First-principles data

formula; symmetry; system; observed; functional; result
wurtzite BN; -; +1.2% [11-20] uniaxial strain; BN (hexagonal (layered), P63/mmc): smallest direct gap 6.42 eV (film, 300 K, photocurrent excitation spectroscopy); DD-r²SCANH; calculated smallest direct gap 10.67 eV
AsBaK; F-43m, cubic; -; -; PBEsol+SOC; calculated smallest direct gap 1.282 eV
B2LuO6Sc; R-3, rhombohedral; -1% [0001] uniaxial strain; -; mBJ; calculated smallest direct gap 5.773 eV
K5H4F; Immm; -; -; DFT-HSE06; calculated smallest direct gap 4.822 eV
Ag5BiF8; C2/m, monoclinic; -; -; M06-SX; calculated smallest direct gap 3.656 eV
O4SnSr2; P2_1/m, monoclinic; under 4 GPa; O4SnSr2 (Cmce) at ambient pressure: optical gap 4.6 eV (roughly, at an unstated temperature, by optical absorption); evGW0@r²SCAN; calculated smallest direct gap 4.919 eV
Cl2HfI4K2; C2/m, monoclinic; -; -; MVS; calculated smallest direct gap 2.868 eV
AgGaGeSe4; I-4, tetragonal; -1.2% [100] uniaxial strain; unstrained Ag0.5Ga0.5Ge0.5Se2 (alloy, I-42d): band gap 1.85 eV (optical absorption); GW (G0W0@HSE06); calculated smallest direct gap 2.519 eV
AlAsGa3P3; Pm, monoclinic; -; -; DFT-HSE06; calculated smallest direct gap 2.063 eV
SrYScTe4; P2/m; +2.4% biaxial strain in the (001) plane; -; QSGW; calculated smallest direct gap 1.821 eV
Ga2InP3; I-4m2, tetragonal; +2.4% isotropic strain within the (001) plane; -; DFT-HSE06; "calculated smallest direct gap 1.792 eV; energy relative to the unstrained cell 9.575 meV/atom; mean in-plane stress, positive in tension 2.930 GPa"
Ba3SnS4; Pmm2; at 6 GPa; -; GLLB-SC; calculated smallest direct gap 2.015 eV
Ga2SeSi; I-42d, tetragonal; +1% isotropic strain within the (100) plane; -; PBEsol+D3; calculated smallest direct gap 0.968 eV
CdHgS3SeZn2; Pm, monoclinic; -2.4% isotropic strain within the (001) plane; -; evGW0@r²SCAN; calculated smallest direct gap 1.625 eV
CaTi2O4-type Al2MgO4; -; -; -; optB88-vdW; calculated smallest direct gap 5.467 eV
KS2Y; P-3m1, trigonal; lattice fixed to that of KBiS2; -; SCAN; calculated smallest direct gap 3.562 eV